DFT results

## hafnium nickel germanide Hf4Ni7Ge6 [Im-3m, no. 229]
GGA-PBE results
density ρ: 10.46 g cm⁻³
⟨d_NN⟩: 2.543 Å
length of lattice vector a: 7.913 Å
Ni-site bond distance averaged over the first neighbor shell: 2.468 Å

## H4ScNF4 [I4/mcm, no. 140], at 2 GPa
LDA results
remark: doubtful
hole effective mass (harmonic mean over directions): 1.481 m_0

## yttrium scandium gallium nitride YSc5GaN7 [Cm, no. 8], under biaxial strain of +2.4% in the (001) plane, other dimensions fixed
GGA-PBEsol results
average in-plane stress (tensile positive): 10.47 GPa

## zirconium iron germanide Zr2Fe3Ge [P63/mmc, no. 194]
GGA-PBE results
formation energy: -0.46 eV atom⁻¹

## intermetallic WRh3 [P63/mmc, no. 194], under biaxial strain of +2% in the (0001) plane, other dimensions fixed
GGA-PBE results
remark: doubtful
energy difference ΔE with respect to the unstrained lattice: 21.11 meV/atom

## wurtzite ZnSe [P63mc], +0.75% biaxial strain in the (0001) plane
Stillinger-Weber (force field) results
energy difference ΔE with respect to the unstrained lattice: 0.887 meV/atom
average in-plane stress (tensile positive): 0.845 GPa

## iridium platinum silicide IrPtSi2 [P21/m, no. 11], +1.5% (100) biaxial strain
GGA-PBEsol results
V/N: 14.8 Å³ per atom

## ZnIr [Pm-3m]
LDA results
C44: 158.0 GPa
ν (Hill average): 0.326
polycrystalline P-wave velocity: 5.001 km/s
shear sound speed (polycrystalline): 2.542 km/s
Debye characteristic temperature from elastic data: 359.8 K

## scheelite-type HfSiO4
PBE0@PBE results
calculated direct gap E_g,dir: 7.776 eV

## lead strontium tin oxide PbSrSn2O6 [P4mm, no. 99]
SevenNet-0 (machine-learned potential) results
V/N: 14.1 Å³ per atom

## niobium sulfide Nb2S5 [P2/m, no. 10]
GGA-PBEsol results
calculated energy band gap: 0.00 eV

## delta-AuSn [P63/mmc, no. 194], +4.5% shear, axes [0001] and [11-20]
WC results
electronic DOS in a window of about ±0.2 eV centered on the Fermi energy: 0.329 states/eV per atom
mean carrier speed at the Fermi energy: 11.16 10⁵ m/s

## tantalum chromium carbide Ta3Cr3C4 [P3m1, no. 156]
MACE-MPA-0 (machine-learned potential) results
G_VRH: 106.5 GPa
modulus of elasticity (Hill average): 279.6 GPa
C11: 428.3 GPa
C12: 173.1 GPa
C13: 164.4 GPa
C33: 382.4 GPa

## TiRuIrAl [P4mm], -1.5% uniaxial strain along [001]
r²SCAN results
calculated energy band gap: 0.00 eV

## TaNbC2 [P-6]
GGA-PBEsol results
V/N: 11.9 Å³ per atom

## Hg5SSe4 [R3m, no. 160], under uniaxial strain of -2% in the [0001] direction
r²SCAN results
energy difference ΔE with respect to the unstrained lattice: 2.107 meV/atom
axial stress under uniaxial loading (tensile positive): -1.079 GPa

## molybdenum sulfide MoS2 [R3m, no. 160], at the lattice parameters of MoSe2
rev-vdW-DF2 results
hole effective mass (harmonic mean over directions): 0.783 m_0
measured: unstrained MoS2 (2H, P63/mmc): hole mass = 0.8 m_e (in the basal plane, 20 K, ARPES)

## HfZrSn2S4Se4 [P3m1, no. 156]
LDA results
remark: doubtful: it includes the strain energy of another functional's geometry
formation energy: -0.98 eV atom⁻¹

## molybdenum vanadium sulfide MoVS4 [P-6m2, no. 187], at 0.5 GPa
vdW-DF-cx results
electronic DOS in a window of about ±0.2 eV centered on the Fermi energy: 0.327 states/eV per atom
degree of spin polarisation around E_F: -36.12 %
highest spin magnetic moment among all atomic sites: 0.752 Bohr magnetons

## magnesium zinc oxide MgZn3O4 [P3m1, no. 156], +2.4% (0001) biaxial strain
LDA results
hole effective mass (harmonic mean over directions): 0.772 m_0

## niobium rhenium sulfide NbReS4, sheet, biaxially strained in plane by +2.4%
GGA-PBEsol results
hole effective mass (harmonic mean over directions): 1.289 m_0

## ilmenite NaSbO3 [R-3]
PET-OMAD-S (machine-learned potential) results
V/N: 13.2 Å³ per atom
measured: volume = 12.92 Å³/atom (diffraction)

## Li3NbS4 [P-43m]
r²SCAN results
ν (Hill average): 0.250
polycrystalline P-wave velocity: 3.397 km/s
shear sound speed (polycrystalline): 1.960 km/s
Debye characteristic temperature from elastic data: 213.6 K

## Sr2RuSnO6 [P4/mcc]
HSE06 results
magnetic moment per atom: 0.20 μB per atom